Computed values

Hf4Al2CN in P-3m1 (+1.5% biaxial strain in the (0001) plane) was studied in PBEsol, where its strain normal to the (0001) plane equals -1.144 %.
TiGeSi2N4O2 in P1 (-1% uniaxial strain along [010]) was studied in HSEsol, where its calculated band gap equals 4.02 eV.
Within LAK, Hf3Zr2C2N3 in Cm (-3% biaxial strain in the (100) plane) is found to have a density of states within about 0.2 eV of the Fermi level of 0.219 states/eV per atom.
ordered MgSe0.5Te0.5 in R3m, #160 was studied in r²SCAN (remark: doubtful), where its hole mass (harmonic mean over directions) equals 0.490 m_e.
germanium monoxide in Cmc21, #36 was studied in rev-vdW-DF2, where its density equals 4.882 g/cm³, its mean distance to the nearest neighbour equals 1.956 Å, its lattice constant a equals 4.495 Å, its lattice constant b equals 4.783 Å, its lattice constant c equals 11.22 Å and its mean distance from the Ge site to its 4 nearest neighbours equals 2.166 Å.
Within PET-OMAD-S (machine-learned potential), ordered Ga0.5Al0.5Sb in P-4m2, #115 is found to have a lowest optical phonon at the zone centre (negative if imaginary) of 59.87 cm⁻¹.
Within rSCAN, ZnSnPAs in P3m1, #156 (remark: doubtful: the gap is so narrow that the bands may be inverted) is found to have a hole mass (harmonic mean over directions) of 0.138 m_e.
beta-magnesium arsenide in P-3m1, #164 (biaxially strained by -2% in the (10-10) plane) was studied in PBEsol, where its mean electron effective mass equals 0.32 electron masses.
LaZnPO in P4/nmm, #129 (+1% biaxial strain in (100), no Poisson relaxation) was studied in PBE, where its mean distance to the nearest neighbour equals 2.438 Å, its shortest distance from O to its first shell of neighbours equals 2.376 Å and its longest distance from O to its first shell of neighbours equals 2.388 Å.
lead titanate in Pm-3m, #221 (pressurized to 8 GPa) was studied in BLYP (remark: without LO-TO splitting), where its highest zone-center phonon frequency equals 498 cm⁻¹. In experiments on PbTiO3 (tetragonal perovskite, P4mm) at ambient pressure, the highest zone-centre phonon is 626.8 cm⁻¹ (ceramic, 300 K, unpolarised Raman).
lead hafnium tin oxide (Pb2HfSnO6) in Pmm2, #25 was studied in r²SCAN, where its volume equals 14.0 Å³ per atom.
Within rSCAN, Ge2As2Te5 in P-3m1 (remark: doubtful: the gap is so narrow that the bands may be inverted) is found to have a mean electron effective mass of 0.06 electron masses.
Within LAK, ordered Ba0.5Sr0.5NbO3 in P4/mmm, #123 is found to have a density of states within about 0.2 eV of the Fermi level of 0.270 states/eV per atom.
Within PBE, 3C-aluminum nitride (biaxially strained by +0.8% in the (110) plane) is found to have an energy relative to the unstrained cell of 1.809 meV/atom and a mean in-plane stress, positive in tension of 3.495 GPa.
Within r²SCAN, NbAg intermetallic in R-3m, #166 is found to have a density of states within about 0.2 eV of the Fermi level of 0.829 states/eV per atom, a mean Fermi velocity of 6.114 10⁵ m/s and an energy relative to the Pmma structure of 18.92 meV/atom.
Within PBE, SnSi2O6 in C222, #21 (biaxially strained by -1.5% in the (100) plane) is found to have a longest distance from O to its first shell of neighbours of 1.626 Å and a strain normal to the (100) plane of 1.257 %.
Within PBEsol, ordered Ga0.5Al0.5As0.5Sb0.5 in R3m, #160 (remark: without LO-TO splitting) is found to have a highest zone-center phonon frequency of 324 cm⁻¹.
rhenium iron silicide (ReFe2Si) in Fm-3m, #225 was studied in PBEsol, where its volume equals 11.7 Å³ per atom.
Within LDA, InAl2Sb3 in I-4m2 is found to have a bulk modulus of 54 GPa.
Within HSE06@PBE, ordered In0.25Ga0.75Se0.25S0.75 in P3m1, #156 (biaxially strained by -0.8% in the (0001) plane) is found to have a calculated smallest direct gap of 2.115 eV.
Within RPBE, Lu2ScZn9 intermetallic in P-3m1, #164 is found to have a bulk modulus of 75 GPa.
Within vdW-DF2, titanium monosilicide in Cmmm, #65 (+3% biaxial strain in (100), no Poisson relaxation) is found to have a density of states within about 0.2 eV of the Fermi level of 0.678 states/eV per atom, an energy relative to the unstrained cell of 19.45 meV/atom and a mean in-plane stress, positive in tension of 6.069 GPa.
Within PBE, ordered Si0.5Sn0.5 in R-3m, #166 (remark: without LO-TO splitting) is found to have a highest zone-center phonon frequency of 435 cm⁻¹.
Within HSEsol, ordered ScGa0.5Al0.5O3 in R3, #146 (biaxially strained by -1.5% in the (0001) plane) is found to have a calculated band gap of 6.32 eV.